Computed values

* In5BN5P [Cm, no. 8]: PET-MAD-S 1.6 (machine-learned potential) ΔEf 0.05 eV atom⁻¹
* zinc silicon diphosphide [Pna21, no. 33]: DFT (PBEsol) calculated smallest direct gap 1.349 eV [measured: ZnSiP2 (I-42d): smallest direct gap 2.96 eV (298 K)]
* CrIr3 [P63/mmc, no. 194], +0.75% axial strain in the [0001] direction: MVS mean density of states in a window of roughly ±0.2 eV centred on EF 0.769 states/eV per atom, spin polarization ratio near the Fermi energy 25.65 %, largest on-site spin moment 2.305 μ_B
* SrZnSn2 [Cmcm, no. 63]: DFT (PBEsol) mean atomic volume 26.6 A^3/atom
* Al3GaP4S12Se4 [P1, no. 1], -1% (001) biaxial strain: r2SCAN meta-GGA length of lattice vector a 7.946 Å, lattice constant b 8.760 Å, cell parameter along the c axis 9.952 Å, density 2.876 g/cm^3, mean nearest-neighbour distance 2.113 Å, d_min(Al–first shell) 2.269 Å
* Zr2YSe4 [P2/m, no. 10]: r2SCAN meta-GGA density 5.667 g/cm^3, mean nearest-neighbour distance 2.745 Å, length of lattice vector a 6.497 Å, lattice constant b 3.816 Å, cell parameter along the c axis 6.943 Å, conventional-cell β 91.29 degrees
* zinc monosulfide [P3m1, no. 156], -0.8% (11-20) biaxial strain: PET-OMAD-S (machine-learned potential) mean atomic volume 19.0 A^3/atom [measured: unstrained ZnS (10-layer polytype, P63mc): volume 19.76 Å³/atom (diffraction)]
* In5N2Sb3 [Imm2]: DFT (PBEsol) mean atomic volume 25.1 A^3/atom